At the GGA-PBEsol level, Cs2Li5P2 [P-3m1] shows a volume of 25 Å³ per atom.
According to r²SCAN+rVV10, Ba3FeN3 [P63/m] has a volume of 22 Å³ per atom.
According to HSE, defect chalcopyrite HgAl2Se4 [I-4] has a volume of 26 Å³ per atom. Measurements on it find a volume of 24.99 Å³/atom (diffraction).
At the r²SCAN+rVV10 level, La2SI [R-3m] shows a volume of 30 Å³ per atom.
At the r²SCAN level, NbSiB [Cmcm] shows a volume of 12 Å³ per atom.
According to r²SCAN, calcium metagermanate wollastonite [P-1] has a volume of 14 Å³ per atom. Experiment gives CaGeO3 (P-1) a volume of 14.31 Å³/atom (diffraction).
According to r²SCAN+rVV10, antiperovskite Li3HS has a volume of 11 Å³ per atom.
At the r²SCAN+rVV10 level, CaAu2 [P6/mmm] shows a volume of 22 Å³ per atom. In the lab, CaAu2 (Imma) shows a volume of 21.88 Å³/atom (diffraction).
At the r²SCAN level, PtThTe [P4/nmm] shows a volume of 27 Å³ per atom.
According to r²SCAN, ScCoC2 [P4/nmm] has a volume of 10 Å³ per atom.
At the rev-vdW-DF2 level, MgPt2Te6 [P-3m1] shows a volume of 26 Å³ per atom.
At the r²SCAN level, MgPdIn [Pnma] shows a volume of 19 Å³ per atom.